{"formula": "monoclinic In3Ru7", "sg": "C2/m", "xc": "PET-OMAD-S (machine-learned potential)", "isotropic shear modulus μ (Hill approximation) [GPa]": 38.17, "Young's modulus (Voigt–Reuss–Hill average) [GPa]": 108.0, "Poisson's ratio from the Hill-averaged bulk and shear moduli": 0.415, "longitudinal wave speed cL in a polycrystal [km s⁻¹]": 4.775, "polycrystalline transverse sound velocity [km s⁻¹]": 1.822, "Debye temperature from elastic wave velocities [K]": 248.4}
{"formula": "diamond cubic silicon", "xc": "GFN1-xTB (tight binding)", "isotropic shear modulus μ (Hill approximation) [GPa]": 47.01, "Young's modulus (Voigt–Reuss–Hill average) [GPa]": 118.9, "c11 [GPa]": 129.3, "c12 [GPa]": 61.37, "c44 [GPa]": 58.43, "Poisson's ratio from the Hill-averaged bulk and shear moduli": 0.264, "experiment": "shear modulus = 67 GPa (polycrystal, 298 K), Young's modulus = 160 GPa (298 K), C11 = 166 GPa (diamond, single crystal, pure), C12 = 63.9 GPa (diamond cubic, single crystal, 300 K, picosecond acoustics phonon imaging), C44 = 79.6 GPa (single crystal, 298 K, adiabatic), Poisson's ratio = 0.28 (diamond cubic, 300 K, (100) orientation)"}
{"formula": "WZnAl2", "sg": "I4/mmm", "xc": "PET-OMAD-S (machine-learned potential)", "isotropic shear modulus μ (Hill approximation) [GPa]": 90.40, "Young's modulus (Voigt–Reuss–Hill average) [GPa]": 224.8, "c11 [GPa]": 236.7, "c12 [GPa]": 154.9, "c13 [GPa]": 59.40, "c33 [GPa]": 293.9}
{"formula": "orthorhombic BiGaO4", "sg": "Cmmm", "xc": "MACE-MPA-0 (machine-learned potential)", "isotropic shear modulus μ (Hill approximation) [GPa]": 66.39, "Young's modulus (Voigt–Reuss–Hill average) [GPa]": 173.6, "Poisson's ratio from the Hill-averaged bulk and shear moduli": 0.307, "longitudinal wave speed cL in a polycrystal [km s⁻¹]": 5.594, "polycrystalline transverse sound velocity [km s⁻¹]": 2.950, "Debye temperature from elastic wave velocities [K]": 423.9}
{"formula": "cubic GaNiTa", "sg": "F-43m", "xc": "SevenNet-l3i5 (machine-learned potential)", "isotropic shear modulus μ (Hill approximation) [GPa]": 20.17, "Young's modulus (Voigt–Reuss–Hill average) [GPa]": 58.24, "c11 [GPa]": 240.5, "c12 [GPa]": 137.8, "c44 [GPa]": 9.51, "Poisson's ratio from the Hill-averaged bulk and shear moduli": 0.444}
{"formula": "monoclinic AlBrS", "sg": "P21/m", "case": "keeping the AlSCl lattice", "xc": "r2SCAN+D3(BJ)", "isotropic shear modulus μ (Hill approximation) [GPa]": 14.31, "Young's modulus (Voigt–Reuss–Hill average) [GPa]": 36.85, "Poisson's ratio from the Hill-averaged bulk and shear moduli": 0.287}
{"formula": "cubic Ba2CoSe6Zn", "sg": "Fm-3m", "xc": "MACE-MPA-0 (machine-learned potential)", "isotropic shear modulus μ (Hill approximation) [GPa]": 4.48, "Young's modulus (Voigt–Reuss–Hill average) [GPa]": 13.04, "c11 [GPa]": 67.31, "c12 [GPa]": 38.51, "c44 [GPa]": 1.48, "Poisson's ratio from the Hill-averaged bulk and shear moduli": 0.455}
{"formula": "cubic Ir7Si6Y4", "sg": "Im-3m", "xc": "PET-OMAD-S (machine-learned potential)", "isotropic shear modulus μ (Hill approximation) [GPa]": 107.0, "Young's modulus (Voigt–Reuss–Hill average) [GPa]": 266.8, "c11 [GPa]": 294.0, "c12 [GPa]": 116.2, "c44 [GPa]": 121.1, "Poisson's ratio from the Hill-averaged bulk and shear moduli": 0.247}